Crystal  Space group  System  Theory  Remark  Result  experiment
Pd3 W1  I4/mmm, tetragonal  uniaxially strained by +2% along [110]  WC  -  density of states within about 0.2 eV of the Fermi level 0.693 states/eV per atom; mean Fermi velocity 3.759 10⁵ m/s  -
Al2 Ga1 N3  I-4m2, tetragonal  uniaxially strained by -4.5% along [001]  DFT-PBEsol  -  lowest optical phonon at the zone centre (negative if imaginary) 218.2 cm⁻¹; mean electronic relative permittivity 4.996; long-wavelength refractive index (mean over directions) 2.235; birefringence (extraordinary less ordinary index) 0.001  Al2 Ga1 N3 (alloy, P63mc): refractive index = 2.176 (film, in the basal plane, prism coupling at 632.8 nm)
Ta8NiSi3  P422  -  DFT-r2SCAN  -  density 13.85 g/cm³; mean distance to the nearest neighbour 2.571 Å; lattice constant a 6.186 Å; lattice constant c 4.983 Å; mean distance from the Ni site to its 10 nearest neighbours 2.587 Å  -
LaEr2Ga  P4/mmm  -  DFT-PBEsol  doubtful  density of states within about 0.2 eV of the Fermi level 3.438 states/eV per atom  -
ZnO2  Pa-3  +3% biaxial strain in the (001) plane, other dimensions held  TASK  -  calculated smallest direct gap 3.679 eV  -
Al7 As1 In1 N5 P2  Pm, monoclinic  uniaxially strained by -2% along [010]  sX-LDA  -  calculated band gap 0.00 eV  -
Pd2 Zr1  I4/mmm, tetragonal  -  DFT-HSE06  -  density of states within about 0.2 eV of the Fermi level 0.493 states/eV per atom; mean Fermi velocity 4.362 10⁵ m/s  -
Pt1 S10 Sn2 Ti2  P-3m1, trigonal  cell parameters taken from Zr2Sn2PtS10  rVV10  -  lowest optical phonon at the zone centre (negative if imaginary) -87.26 cm⁻¹  -
Al1 Hg3 La1  I4mm, tetragonal  cell parameters taken from LaZn3Al  DFT-r2SCAN  -  lowest optical phonon at the zone centre (negative if imaginary) 41.44 cm⁻¹  -
Cd5ZnS4Se2  P3m1  -  DFT-PBEsol  -  mean electron effective mass 0.10 electron masses  -
Ag1 Cl6 Cs1 Fr1 Sc1  F-43m, cubic  -  r2SCAN+rVV10+SOC  -  volume 28.2 Å³ per atom  -
Zr3FeO  Pm-3m  on the lattice of Zr3TiO  DFT-PBEsol  -  density of states within about 0.2 eV of the Fermi level 1.007 states/eV per atom; spin polarisation near the Fermi level -28.46 %; largest spin moment on one atom 2.649 μB  -
Cd1 Pb3 Se1 Te3  Amm2, orthorhombic  -  DFT-HSE06  without LO-TO splitting  highest zone-center phonon frequency 139 cm⁻¹  -
YTlPbI6  P312  -  BLYP  -  mean electron effective mass 2.86 electron masses  -
Nb1 Rh1  P21/m, monoclinic  -  DFT-r2SCAN  -  electron-phonon coupling constant λ 0.655; electrons' mean free path at 300 K 5.034 nm  -
VP4  C2/m  -  DFT-HSE06  doubtful: it includes the strain energy of another functional's geometry  formation energy -0.40 eV per atom  -